DFT results

SnBiTe3 in R-3
functional: rVV10
second-order elastic constant C44: 12.47 GPa
polycrystalline Poisson's ratio ν (Hill average): 0.293

La₂Zn₂GeSn in P-6m2
functional: MACE-MPA-0 (machine-learned potential)
second-order elastic constant C44: 43.46 GPa
polycrystalline Poisson's ratio ν (Hill average): 0.226
longitudinal sound velocity vl (polycrystalline): 4.090 km/s
transverse wave speed cT in a polycrystalline solid: 2.434 km/s
Debye temperature from elastic constants: 274.2 K

HfPdAl₂ in P4/mmm
functional: SevenNet-0 (machine-learned potential)
second-order elastic constant C44: 65.74 GPa
polycrystalline Poisson's ratio ν (Hill average): 0.344
longitudinal sound velocity vl (polycrystalline): 4.801 km/s
transverse wave speed cT in a polycrystalline solid: 2.343 km/s
Debye temperature from elastic constants: 306.1 K

Hf₃Zn₂Sn in P4/mmm
functional: PET-OMat-S (machine-learned potential)
second-order elastic constant C44: 44.56 GPa
polycrystalline Poisson's ratio ν (Hill average): 0.351
longitudinal sound velocity vl (polycrystalline): 3.613 km/s
transverse wave speed cT in a polycrystalline solid: 1.731 km/s
Debye temperature from elastic constants: 215.9 K

RuNi₄Al₅ in P4/mmm
functional: MACE-MPA-0 (machine-learned potential)
second-order elastic constant C44: 108.9 GPa
polycrystalline Poisson's ratio ν (Hill average): 0.294
longitudinal sound velocity vl (polycrystalline): 6.698 km/s
transverse wave speed cT in a polycrystalline solid: 3.617 km/s
Debye temperature from elastic constants: 519.4 K

Hg₅S₂Se₃ in R3m
functional: PET-OMAD-S (machine-learned potential)
second-order elastic constant C44: 11.86 GPa
polycrystalline Poisson's ratio ν (Hill average): 0.379
longitudinal sound velocity vl (polycrystalline): 3.001 km/s
transverse wave speed cT in a polycrystalline solid: 1.327 km/s
Debye temperature from elastic constants: 147.9 K

MoRu₃Co₂ in P-6m2
functional: SevenNet-0 (machine-learned potential)
second-order elastic constant C44: 29.59 GPa
polycrystalline Poisson's ratio ν (Hill average): 0.433
longitudinal sound velocity vl (polycrystalline): 5.261 km/s
transverse wave speed cT in a polycrystalline solid: 1.803 km/s
Debye temperature from elastic constants: 257.1 K

HfPd₂Cu in P4/mmm
functional: PET-OMAD-S (machine-learned potential)
second-order elastic constant C44: 51.25 GPa
polycrystalline Poisson's ratio ν (Hill average): 0.354
longitudinal sound velocity vl (polycrystalline): 4.286 km/s
transverse wave speed cT in a polycrystalline solid: 2.037 km/s
Debye temperature from elastic constants: 276.2 K

MgPb₃Sn₂Se₆ in P3m1
functional: PET-OMAD-S (machine-learned potential)
second-order elastic constant C44: 40.55 GPa
polycrystalline Poisson's ratio ν (Hill average): 0.294
longitudinal sound velocity vl (polycrystalline): 3.439 km/s
transverse wave speed cT in a polycrystalline solid: 1.859 km/s
Debye temperature from elastic constants: 207.6 K

ZrPdSi in P-6m2
functional: PET-OMAD-S (machine-learned potential)
second-order elastic constant C44: 79.74 GPa
max. Γ phonon freq. (computed cell): 354.1 cm-1
polycrystalline Poisson's ratio ν (Hill average): 0.303
longitudinal sound velocity vl (polycrystalline): 5.625 km/s
transverse wave speed cT in a polycrystalline solid: 2.990 km/s
Debye temperature from elastic constants: 391.2 K

Sc₃Ni₂Zn in P4/mmm
functional: DFT-HSE06
second-order elastic constant C44: 52.83 GPa
polycrystalline Poisson's ratio ν (Hill average): 0.280
longitudinal sound velocity vl (polycrystalline): 5.589 km/s
transverse wave speed cT in a polycrystalline solid: 3.088 km/s
Debye temperature from elastic constants: 400.5 K

HfCuSn in P-6m2
functional: SevenNet-l3i5 (machine-learned potential)
second-order elastic constant C44: 48.91 GPa
polycrystalline Poisson's ratio ν (Hill average): 0.365
longitudinal sound velocity vl (polycrystalline): 3.944 km/s
transverse wave speed cT in a polycrystalline solid: 1.819 km/s
Debye temperature from elastic constants: 228.5 K

HgMg₄S₅ in I-4m2
functional: PET-MAD-S 1.6+D3(BJ) (machine-learned potential)
second-order elastic constant C44: 28.01 GPa
polycrystalline Poisson's ratio ν (Hill average): 0.360
longitudinal sound velocity vl (polycrystalline): 5.037 km/s
transverse wave speed cT in a polycrystalline solid: 2.357 km/s
Debye temperature from elastic constants: 277.8 K

ZrTiSi in P-62m
functional: PET-MAD-S 1.6 (machine-learned potential)
second-order elastic constant C44: 87.78 GPa
polycrystalline Poisson's ratio ν (Hill average): 0.253
longitudinal sound velocity vl (polycrystalline): 6.335 km/s
transverse wave speed cT in a polycrystalline solid: 3.644 km/s
Debye temperature from elastic constants: 461.2 K

MgMoCl₆ in R-3
functional: DFT-HSE06
second-order elastic constant C44: 23.18 GPa
highest spin moment of any atom: 1.527 μ_B
polycrystalline Poisson's ratio ν (Hill average): 0.201
longitudinal sound velocity vl (polycrystalline): 4.126 km/s
transverse wave speed cT in a polycrystalline solid: 2.523 km/s
Debye temperature from elastic constants: 289.9 K

hcp osmium
functional: DFT-r2SCAN
second-order elastic constant C44: 274.8 GPa
max. Γ phonon freq. (computed cell): 221.3 cm-1
polycrystalline Poisson's ratio ν (Hill average): 0.242
longitudinal sound velocity vl (polycrystalline): 5.968 km/s
transverse wave speed cT in a polycrystalline solid: 3.483 km/s
Debye temperature from elastic constants: 476.7 K
observed: C44 270 GPa (single crystal), Poisson's ratio 0.25 (hexagonal, 293 K), longitudinal speed of sound 5750 m/s (polycrystal, 293 K), transverse speed of sound 3340 m/s (hcp), Debye temperature 500 K (compiled low-temperature limit)